Calculated properties

Crystal; Space group; System; Method; Remark; Result; measured
Si2AsP; -; sheet, +1% biaxial strain in its plane; revTPSS; doubtful; CBM depth below vacuum 4.0 eV; -
GdYO3; P3m1; -; DFT (PBEsol); -; "density ρ 7.202 g/cm^3; mean nearest-neighbor separation 2.278 Å; unit cell dimension a 3.672 Å; lattice parameter c 5.810 Å; mean distance between the yttrium site and the 7 closest atoms 2.366 Å"; -
zinc-blende AlP; F-43m; -; SCAN; -; volume 20 Å3/atom; -
zinc-blende GaN; -; -; HSE06@PBE; -; calculated minimum direct band gap 2.747 eV; band gap 3.3 eV (zincblende, 0 K)
ordered YIn0.5Ga2.5; I4/mmm; -; DFT (PBEsol); doubtful: it includes the strain energy of another functional's geometry; formation energy per atom -0.5 eV/atom; -
Pb2SSe; P4/mmm; +1% uniaxial strain along [001]; MACE-MPA-0 (machine-learned potential); -; volume 29 Å3/atom; -
Pb2SiC; P-6m2; -; rev-vdW-DF2; -; formation energy per atom 2.1 eV/atom; -
Ta2LiRbO6; R32; -; DFT (PBEsol); -; conduction-band effective mass 0.46 mₑ; -
As3SbSeTe5; Cm; -; DFT (PBE); doubtful: the gap is so narrow that the bands may be inverted; conduction-band effective mass 0.11 mₑ; -
TaAsI; P-6m2; -; PBE+D3(BJ); -; volume 22 Å3/atom; -
Cd2ZnCl6; -; sheet, +2.4% biaxial strain in its plane; hybrid DFT (HSE06); -; CBM depth below vacuum 3.1 eV; -
ordered Mg0.5Zn0.5Se; R3m; external pressure of 4.5 GPa; DFT (PBEsol); -; calculated minimum direct band gap 1.818 eV; -
Al4CuPt3; R3; -; DFT (PBEsol); -; "density ρ 11.08 g/cm^3; mean nearest-neighbor separation 2.554 Å; unit cell dimension a 6.843 Å; lattice parameter c 8.390 Å; mean distance between the copper site and the 7 closest atoms 2.594 Å"; -
AgAl5Se8; F-43m; -; MACE-MPA-0+D3(BJ) (machine-learned potential); -; lowest ω_opt(Γ) (< 0 if imaginary) 64.31 cm^-1; -
InGaAlAs3; P3m1; -; DFT (PBE); -; volume 26 Å3/atom; -
beta-Si3N4; P6_3/m; -; DFT (PBEsol); -; calculated minimum direct band gap 4.380 eV; Si3N4 (cubic spinel, Fd-3m): band gap 4.8 eV (powder, soft X-ray absorption and emission spectroscopy)